SiSnGe2O8 (Cmmm) / DFT (PBEsol) / hole eff. mass (directional harmonic avg.): 1.379 m_e / shear modulus (VRH average): 130.2 GPa / Young's modulus E in the Hill approximation: 328.5 GPa / Poisson's ratio (Hill): 0.261 / speed of sound (longitudinal, polycrystalline): 8.189 km/s
InGaSeTe (Fmmm) / DFT (PBEsol) / formation energy from the elements: -0.35 eV/atom
WMoS2Te2, two-dimensional structure, in-plane strain: +1%, biaxial / DFT (PBEsol) / strain energy: 2.804 meV/atom / avg. in-plane σ2D (tension > 0): 1.432 N/m
Ge3Sn3N8 (P-6), biaxial ε∥ = +1.2%, (0001) plane / DFT-LDA / theoretical band gap: 0.32 eV
HgSb3 (Pm-3m), lattice parameters set to HgBi3 values / DFT-LDA / average distance from each atom to its closest neighbor: 3.411 Å / average nearest-neighbor distance at the 12-coordinate Sb site: 3.411 Å
InTe, two-dimensional structure, in-plane strain: -2%, biaxial / DFT (PBE) / EA: 3.85 eV
Ga4AlAsPSb3 (Cm), uniaxial strain ∥ [001]: +1.5% / DFT (PBE) / strain energy: 1.837 meV/atom / applied uniaxial stress (σ > 0 for tension): 1.488 GPa
TaWMoSi6 (Cm) / SevenNet-0 (machine-learned potential) / formation energy from the elements: -0.46 eV/atom
LaRh3 (R-3m), at p = 9 GPa / DFT (PBEsol) / relative volume variation: -4.691 %
Bi3SbTe6, two-dimensional structure, in-plane strain: +2%, biaxial / DFT (PBEsol) / ionisation energy: 5.35 eV
PbOS (P4/nmm) / LDA+U / volume per atom: 16.6 Å3/atom
LaLuO3 (P3m1) / PBE0@PBE / theoretical direct gap Eg,dir: 6.798 eV; vs experimental value: LaLuO3 (Pnma): optical gap 5.6 eV (at an unstated temperature, on a single crystal)
MgGeN2 (R3m) / GW (G0W0@PBE) / theoretical band gap: 1.34 eV; vs experimental value: MgGeN2 (Pna21): band gap 4.28 eV (film, optical transmittance)
Pb2RuHfO6 (I4/m) / MACE-MPA-0 (machine-learned potential) (remark: without LO-TO splitting) / ω_max(Γ): 721 cm⁻¹
Sc2GaAlN4 (Imm2) / DFT (PBEsol) / density: 4.946 g/cc / average distance from each atom to its closest neighbor: 2.082 Å / cell parameter a: 4.361 Å / b-axis length: 4.370 Å / lattice parameter c: 17.10 Å
tetragonal BaTiO3 (P4mm), +1.6% biaxial strain in the (100) plane / DFT (PBEsol) / volume per atom: 12.9 Å3/atom; vs experimental value: unstrained BaTiO3 (P4mm): volume 12.85 Å³/atom (diffraction)
Y2RhZn (P4/mmm), biaxial ε∥ = +1.5%, (001) plane / DFT (PBE) / strain energy: 3.330 meV/atom / average in-plane stress (tensile positive): 1.834 GPa
CaNdZnTaO6 (F-43m), lattice parameters set to SrNdZnTaO6 values / DFT (PBE) / net magnetic moment μ: 0.30 μ_B/atom
M'-YTaO4, uniaxial strain ∥ [001]: -1% / PET-OMAD-S (machine-learned potential) / strain energy: 0.865 meV/atom / applied uniaxial stress (σ > 0 for tension): -2.296 GPa
LiNbO3 (Pnma) / DFT (PBE) / volume per atom: 10.7 Å3/atom; vs experimental value: LiNbO3 (R3c): volume 10.62 Å³/atom (293 K, diffraction)
Co5Rh (Pmm2), lattice parameters set to Ru5Rh values / DFT-LDA / D(E) averaged from about 0.4 eV below to about 0.4 eV above EF: 1.377 states/eV per atom / spin polarisation of the electronic states near the Fermi level: -54.54 % / max. atomic spin moment ms: 1.883 Bohr magnetons
ZrSSe (P3m1), uniaxial strain ∥ [11-20]: -1.2% / PBE+D3(BJ) / volume per atom: 22.9 Å3/atom
Y2HfZrO7 (Cm), lattice parameters set to Y2HfGeO7 values / DFT (PBEsol) (remark: doubtful) / hole eff. mass (directional harmonic avg.): 1.838 m_e
GaBNP (P3m1), at p = 4 GPa / DFT-LDA / D(E) averaged from about 0.2 eV below to about 0.2 eV above EF: 0.162 states/eV per atom / mean Fermi speed: 11.86 10⁵ m/s
Fe (Fm-3m) / SevenNet-l3i5 (machine-learned potential) / volume per atom: 10.7 Å3/atom; vs experimental value: Fe (Im-3m): volume 11.64 Å³/atom (10 K, diffraction)
BiRuAl2O6 (R3) / DFT (PBE) / D(E) averaged from about 0.2 eV below to about 0.2 eV above EF: 0.447 states/eV per atom / spin polarisation of the electronic states near the Fermi level: -97.36 % / max. atomic spin moment ms: 0.762 Bohr magnetons
NaCrAsO4 (P-1) / r2SCAN meta-GGA / max. atomic spin moment ms: 3.690 Bohr magnetons
SnGe4S2Se3 (R3m), biaxial ε∥ = -1%, (10-10) plane / PET-OMat-S (machine-learned potential) / volume per atom: 23.4 Å3/atom
Zn7S4Se3 (R3m), ordered R3m structure with 43% unlike-atom pairs / DFT (PBEsol) / formation energy from the elements: -0.74 eV/atom
HfZrSn2S8 (Pm) / HSE06+D3(BJ)-ATM / theoretical direct gap Eg,dir: 1.965 eV
AsAlNSb (P3m1), lattice parameters set to InAlNSb values / DFT (PBEsol) / average distance from each atom to its closest neighbor: 2.166 Å / average nearest-neighbor distance at the 3-coordinate As site: 2.252 Å
LaPd2Ge3 (P6/mmm) / DFT (PBEsol) / compression modulus: 111 GPa